TaSTe (P-6m2) by r2SCAN+rVV10 (remark: doubtful: it includes the strain energy of another functional's geometry) -> energy of formation -0.7 eV per atom
HfAg3C (Pm-3m) by MACE-MPA-0 (machine-learned potential) (remark: without LO-TO splitting) -> top optical phonon 406 cm⁻¹
YNi5 (P6/mmm), +3% biaxial strain in the (0001) plane, other dimensions held by PBEsol -> calculated band gap 0.0 eV [measured: unstrained YNi5 (Haucke compound, P6/mmm): band gap = 0 eV (a metal, no gap)]
ordered Cd$_{0.2}$Zn$_{0.8}$Te (I-4m2), +0.5% biaxial strain in the (001) plane by PBE -> strain normal to the (001) plane -0.557 %
Nb$_2$VCN$_2$ (I4mm) by LDA (remark: doubtful: it includes the strain energy of another functional's geometry) -> energy of formation -1.1 eV per atom
sinoite (disilicon dinitride oxide), +2% uniaxial strain along [010] by PBE -> lattice constant a 8.918 Å, lattice constant b 5.659 Å, lattice constant c 4.887 Å, density 2.698 g/cm³, mean distance to the nearest neighbour 1.677 Å, shortest distance from Si to its first shell of neighbours 1.639 Å [measured: Si2N2O (Cmc21): a = 8.872, b = 5.492, c = 4.849 Å (diffraction, on the paper's own axes); unstrained Si2N2O (Cmc21): density = 2.8 g/cm³ (theoretical (fully dense) density)]
PtCu (Cmmm), at 12 GPa by LAK -> volume 14 Å³ per atom
Cr$_2$MnFe (P4/mmm) by PBE (remark: doubtful) -> density 7.882 g/cm³, mean distance to the nearest neighbour 2.449 Å, lattice constant a 2.856 Å, lattice constant c 5.546 Å, mean distance from the Cr site to its 8 nearest neighbours 2.450 Å
Si$_3$CGe$_2$ (P3m1), +2.25% biaxial strain in the (0001) plane, other dimensions held by GFN1-xTB (tight binding) -> density of states within about 0.2 eV of the Fermi level 0.050 states/eV per atom, energy relative to the unstrained cell 11.22 meV/atom, mean in-plane stress, positive in tension 4.584 GPa
ordered Na$_{0.5}$Li$_{0.5}$Se (P3m1), P3m1 order with 25% unlike pairs by PBEsol -> density 3.553 g/cm³, mean distance to the nearest neighbour 2.655 Å, lattice constant a 4.421 Å, lattice constant c 20.75 Å
ordered Cd$_{0.75}$Zn$_{0.25}$Se (P3m1) by WC -> volume 27 Å³ per atom
Ag2MnSiO4 (Pmn21) by PBE+U -> net moment 0.6 μB per atom